Calculated properties

crystal, symmetry, method, volume [Å³ per atom], measured
L12 ScIn3, -, r²SCAN, 22.6, volume 22.18 Å³/atom (diffraction)
gadolinium gallium titanium oxide (GdGaTiO5), Pbam, r2SCAN+U, 11.6, -
manganese osmium silicide (Mn2Os3Si), Immm, r²SCAN, 13.1, -
W4IrC3, P-6m2, r²SCAN, 11.6, -
HgHf2GeTe2, P6_3/mmc, r2SCAN+rVV10, 26.4, -
SrMnO3 (strontium manganite), Pnma, r²SCAN, 12.5, SrMnO3 (P63/mmc): volume 11.64 Å³/atom (diffraction)
Ir4Be3Zn, P4/mmm, r²SCAN, 11.5, -
strontium magnesium nitride (SrMg2N2), P6_3/mmc, HSE, 14.2, -
Mo17SiS36, P-6m2, HSE06+D3, 16.7, -
AlRuSi14N32, P1, r²SCAN, 7.5, -
Mn-Rh-Pd-Hg compound Mn4Rh3Pd2Hg3, Pmmm, r²SCAN, 16.5, -
KTlAl2As4S10, P1, r²SCAN, 25.7, -
MoBO3, R-3c, r²SCAN, 10.0, -
PbLa3Mo6O24, P1, r2SCANh, 14.9, -
GeSi2N4, Pm, r²SCAN, 11.0, -
LuOI (lutetium oxyiodide), P4/nmm, r²SCAN, 23.6, "volume 22.80 Å³/atom (293 K, diffraction)"
yttrium tungsten molybdenum oxide (Y5W4Mo2O26), P1, r2SCAN+U, 14.6, -
Nd2(C2H10N2)(SO4)4, P-1, r2SCAN+D4, 10.3, "volume 10.55 Å³/atom (293 K, diffraction)"
KLaMg3Sb4O15, P-3, r²SCAN, 13.1, -
zirconium tin boride (Zr3SnB5), P-3m1, r²SCAN, 12.4, -
ordered Sn0.5Ge0.5Se, R3m, optB86b-vdW, 25.1, -
Cs3Li2GeAs3, C2/m, rev-vdW-DF2, 29.3, -
molybdenum palladium gold nitride (Mo4PdAuN2), P2/m, r²SCAN, 13.0, -
BaSrZrTiN4, P4mm, r²SCAN, 16.4, -